Calculated properties

At the HSE06@PBE level, LiInSe2 (R-3m) shows a calculated smallest direct gap of 1.792 eV. When LiInSe2 (Pna21) is measured, the band gap is 2.83 eV (298 K).
At the GFN1-xTB (tight binding) level, tetragonal ordered Ge0.25Si0.75 (P-4m2) ((110)-plane biaxial strain: +2.4%) (remark: doubtful: the gap is so narrow that the bands may be crossed or inverted) shows a calculated smallest direct gap of 0.417 eV.
According to PBE0@PBE, rhombohedral cesium hexafluoroantimonate (R-3) (in the CsBrF6 lattice) has a calculated smallest direct gap of 8.448 eV.
At the GGA-PBE level, La2Se3 (P-3m1) shows a calculated smallest direct gap of 1.755 eV. Experimentally, La2Se3 (I-43d) has a band gap of 2.3 eV.
According to HSE06@PBE, rhombohedral zinc germanium nitride (R-3m) ((0001)-plane biaxial strain: +1.2%) has a calculated smallest direct gap of 2.036 eV. Measurements on unstrained ZnGeN2 (orthorhombic, Pna21) find a band gap of 3.3 eV (direct).
At the GGA-PBEsol level, InAlN2 (R3m) shows a calculated smallest direct gap of 0.803 eV. Experiment gives Al0.5In0.5N (alloy, wurtzite, P63mc) an optical gap of 2.56 eV (film, sputtered on sapphire, degenerate n-type 10^20-10^21 cm-3, Burstein-Moss shifted).
At the LDA (VWN) level, hexagonal La2O2S (P-3m1) (at 16 GPa) shows a calculated smallest direct gap of 3.379 eV.
At the HSE06@PBE level, α-lithium aluminum oxide (-4.5% [0001] uniaxial strain) shows a calculated smallest direct gap of 8.450 eV.
According to HSE06@PBE, zinc-blende ZnO ((001)-plane biaxial strain: -0.75%) has a calculated smallest direct gap of 2.440 eV. In experiments on unstrained ZnO (zinc blende, F-43m), the band gap is 3.27 eV.
At the HSE06@PBE level, 3C-SiC (F-43m) (+3% biaxial strain in the (110) plane, other dimensions held) shows a calculated smallest direct gap of 5.364 eV. Measurements on unstrained SiC (3C, F-43m) find a smallest direct gap of 6.0 eV (298 K).
According to GGA-PBEsol, TiPtSi (F-43m) has a calculated smallest direct gap of 1.736 eV.
According to r²SCAN, K2PdBr4 (P4/mmm) (on the lattice of K2PdCl4) has a calculated smallest direct gap of 1.250 eV. As measured, unstrained K2PdBr4 (P4/mmm) has an optical gap of 1.82 eV (single crystal, 8 K, optical absorption).
At the GW (G₀W₀@LDA) level, cubic strontium chloride shows a calculated smallest direct gap of 8.068 eV. Experimentally, SrCl2 (Fm-3m) has a band gap of 7.5 eV (Cl K and L2).
According to GW (G₀W₀@PBE), tetragonal BInN2 (I-42d) has a calculated smallest direct gap of 2.903 eV.
According to r2SCAN+D3(BJ), delafossite LaCuO2 (R-3m) has a calculated smallest direct gap of 2.759 eV.
At the PBE0@PBE level, rhombohedral ordered Ga0.5Al0.5N (R3m) ((0001)-plane biaxial strain: +1.6%) shows a calculated smallest direct gap of 4.473 eV.
At the GGA-PBEsol level, cooperite (platinum(II) sulfide) ((001)-plane biaxial strain: -4.5%) shows a calculated smallest direct gap of 0.228 eV. Experimentally, unstrained PtS (P42/mmc) has an optical gap of 0.8 eV (298 K).
At the GGA-PBE level, zinc-blende aluminum phosphide shows a calculated smallest direct gap of 3.094 eV. When AlP (F-43m) is measured, the smallest direct gap is 3.6 eV (cubic, 4.2 K, at Γ point).
At the rev-vdW-DF2 level, AlBN2 (Cm) (+1% biaxial strain in the (001) plane) shows a calculated smallest direct gap of 3.461 eV.
According to GW (G₀W₀@PBE), zinc-blende cadmium telluride ((111)-plane biaxial strain: +2.25%) has a calculated smallest direct gap of 1.235 eV. Experimentally, unstrained CdTe (β, F-43m) has a band gap of 1.44 eV (300 K).
At the r²SCAN level, O3-NaRhO2 ((11-20)-plane biaxial strain: +1%) shows a calculated smallest direct gap of 1.818 eV. In experiments on unstrained NaRhO2 (R-3m), the band gap is 1.8 eV (298 K, UV-vis diffuse reflectance).
According to rVV10, cubic sodium sulphide ((001)-plane biaxial strain: -1%) has a calculated smallest direct gap of 2.341 eV.
At the HSE level, trigonal TiSiC2 (P3m1) shows a calculated smallest direct gap of 1.734 eV.
According to GW (G₀W₀@PBEsol), Li2ZrN2 (P-3m1) (-1% uniaxial strain along [11-20]) has a calculated smallest direct gap of 3.269 eV.